Computed values

formula & symmetry & case & functional & volume [Å³ per atom] & measured \\
\hline
AgCuAs2S2 & Pmn21, no. 31 & - & PBE+D3(BJ) & 21 & - \\
α-quartz silicon(IV) oxide & - & - & DFT-PBE & 13 & volume 13.03 Å³/atom (diffraction) \\
wurtzite aluminium antimonide & - & relaxed from Cmc2_1 & DFT-PBEsol & 30 & AlSb (F-43m): volume 28.86 Å³/atom (diffraction) \\
Pb3HfNb2O9 & Cmmm, no. 65 & - & DFT (LDA) & 13 & - \\
Pt2Si (diplatinum silicide) & P-62m, no. 189 & - & PW91 & 15 & Pt2Si (I4/mmm): volume 15.49 Å³/atom (diffraction) \\
SnHfO4 & P-421m, no. 113 & -3% [110] uniaxial strain & SevenNet-0 (machine-learned potential) & 12 & - \\
La2NiSnO6 & P21/c, no. 14 & spins antiparallel between neighbouring (001) planes & r2SCAN+rVV10 & 13 & - \\
HfGeSi2O8 & P2/m, no. 10 & - & MACE-MPA-0+D3(BJ) (machine-learned potential) & 9 & - \\
LiCaCu4 & Cmmm, no. 65 & biaxial ε∥ = +1.5%, (100) plane & MACE-MPA-0 (machine-learned potential) & 16 & - \\
HfNiAs & Pnma, no. 62 & - & DFT-PBE & 15 & - \\
Ag2NiAlF7 & Imma & - & PBE+U & 13 & - \\
ferric orthophosphate-II & - & magnetic ordering: ferromagnetic & DFT-PBEsol & 11 & FePO4 (P3121): volume 13.66 Å³/atom (293 K, diffraction) \\